DFT results

When Li4Ti7O16 [Pnnm] is calculated with r²SCAN+U, the E_f is -3.10 eV atom⁻¹.
When double perovskite Ba2CaTeO6 is calculated with r2SCAN, the shear modulus G is 72 GPa and the Young's modulus E is 179 GPa.
When rhombohedral Ge2Te3 [R-3m] is calculated with vdW-DF-cx, the E_f is -0.04 eV atom⁻¹.
We ran r²SCAN+rVV10 on Si2SeS [P21/m] and found that its shear modulus G is 28 GPa and its Young's modulus E is 68 GPa.
When orthorhombic lead(II) sulfide [Cmcm] (scheme: MBD-FI, parts: layers) is calculated with HSE06+TS (on r²SCAN+rVV10's structures), the HSE06 exfoliation energy E_exf with TS dispersion correction is 25.3 meV/Å^2.
When hexagonal KZnAs [P6_3/mmc] is calculated with AFQMC on cohesion (against r²SCAN+rVV10), the auxiliary-field quantum Monte Carlo correction to the cohesive energy is -0.20 eV atom⁻¹.
We ran r²SCAN+rVV10 on monoclinic FeVTe3 [P2_1/m] and found that its density ρ is 6.29 g/cc, its ΔE vs. competing phases is 65 meV per atom, its cohesive energy (E_coh) is 3.78 eV atom⁻¹ and its DOS at EF is 0.18 per eV per atom.
We ran r2SCAN on tetragonal ScHf4TaGe4 [P4/m] and found that its bulk modulus K is 143 GPa.
When a (023)-oriented orthorhombic Pt4Si surface [Pbcm] is calculated with r2SCAN, the surface formation energy is 1.39 J/m2.
We ran r2SCAN on triclinic KZn2(HPO4)(PO4) [P-1] and found that its shear modulus G is 17 GPa and its Young's modulus E is 45 GPa.
Measurements on HgSe (F-43m) find a cohesive energy of 1.78 eV per atom (heats of formation). Measurements on HgSe (cubic, F-43m) find a density of 8.21 g/cm³ (298 K). When wurtzite mercury selenide is calculated with r²SCAN+rVV10, the density ρ is 8.00 g/cc, the ΔE vs. competing phases is 29 meV per atom, the cohesive energy (E_coh) is 1.95 eV atom⁻¹ and the DOS at EF is 0.01 per eV per atom.
We ran r2SCAN on monoclinic sodium orthoantimonate [P2/c] and found that its shear modulus G is 51 GPa and its Young's modulus E is 127 GPa.
In experiments on Fe2TiO4 (Fd-3m), the volume is 11.14 Å³/atom (diffraction). We ran r²SCAN+U on monoclinic iron orthotitanate [C2/c] and found that its V/N is 11.2 Å³ per atom.
When a (311)-oriented spinel magnesium scandium sulfide surface is calculated with r2SCAN, the surface formation energy is 0.81 J/m2.
We ran r2SCAN on the (001) surface of TaNiPt2 [Pmmn] (no spin) and found that its WF is 5.08 eV.
We ran r²SCAN+U on tetragonal LiTiVO4 [P4_322] and found that its E_f is -2.85 eV atom⁻¹.